According to PBEsol, As at the S position (As_S) (site 3 of 3) in SrAg2GeS3Se (space group P1) (1/12 substitution) has an energy of substitution of 1.42 eV.
At the N12 level, Lu6Al2N (space group Fm-3m) shows an atomic volume of 22.4 Å3/atom.
According to PBEsol, the (100) facet of La3GeN (space group P4/mbm) (7.0 Å thin film) has a work function φ of 2.48 eV.
According to LDA, a neutral missing Cs atom (v_Cs) (8-fold site) in Cs2PSe5 (space group P-1) (32-atom cell, μi = μi(pure element)) (remark: doubtful: it includes the strain energy of another functional's geometry) has an E_f of 3.81 eV.
At the HSE06 level, a neutral missing Ni atom (v_Ni) in Ni2B (space group Fm-3m) (24 atoms per supercell) shows a D(E) averaged from about 0.4 eV below to about 0.4 eV above EF of 0.226 states/eV per atom.
According to v2-sregTM, a (010) surface slab of Ti2GaGe3 (thickness ≈ 11 Å, indices referred to the ordered cell, Hf substituted for the outermost Ti) has a D(E) averaged from about 0.2 eV below to about 0.2 eV above EF of 0.568 states/eV per atom.
At the PBEsol level, the (11-20) facet of MgScS2 (space group R-3m) (3.6 Å thin film) shows a D(E) averaged from about 0.2 eV below to about 0.2 eV above EF of 0.890 states/eV per atom.
At the PBEsol+DMFT level, Ga substituting for B in MnB2 (space group P6/mmm) (1 in 16) shows a max. long-lived d moment (PM state) of 1.509 μ_B and a largest instantaneous d-shell magnetic moment of 2.345 μ_B.
At the r2SCAN+rVV10 level, Ge at the O position (Ge_O) (site 1 of 2) in Ta2VO6 (space group P4_2/mnm) (1/24 substitution) (remark: not the ground state) shows a theoretical widest band gap in the vicinity of the Fermi level of 0.247 eV and a theoretical HOMO-LUMO energy gap ΔEHL of 0.247 eV.
According to PBEsol, La2PtAl (space group R3m) has a theoretical VBM–CBM gap of 0.00 eV.
According to SevenNet-0 (machine-learned potential), ZrAuGa (space group Pnma) (remark: doubtful: it relaxed to a cell whose proportions differ from the given one's by over 8%) has a shear modulus (VRH average) of 20.46 GPa, an E_VRH of 58.28 GPa, a Poisson's ratio (Voigt–Reuss–Hill average) of 0.424, a polycrystalline longitudinal sound velocity of 3.813 km s⁻¹, a polycrystalline transverse sound velocity of 1.385 km s⁻¹ and a θD from elastic constants of 176.8 K.
At the r2SCAN level, Mg4Hf3ZrCu3AgIn4 (space group R3m) shows a theoretical VBM–CBM gap of 0.00 eV.
In the lab, GaP (P63mc) shows a band gap of 2.19 eV (nanostructure, film, 10 K, photoluminescence excitation). At the HSEsol level, B substituting for Ga in wurtzite GaP (space group P63mc) (1 in 18) shows a theoretical widest band gap in the vicinity of the Fermi level of 2.010 eV and a theoretical HOMO-LUMO energy gap ΔEHL of 2.010 eV.
According to r2SCAN+SOC, the (100) surface of Ta4VGe3 (space group I4/mcm) (10.0 Å film) has a work function φ of 4.46 eV.
According to AM05, V substituting for Ti in Ti3AlC (space group Pm-3m) (1 in 24) (remark: doubtful: it includes the strain energy of another functional's geometry) has an energy of substitution of 0.70 eV.
According to PET-OMat-S (machine-learned potential), the (100) surface of ScNiCu (space group Cmcm) (3.9 Å film) has an E_surf of 1.56 J m-2.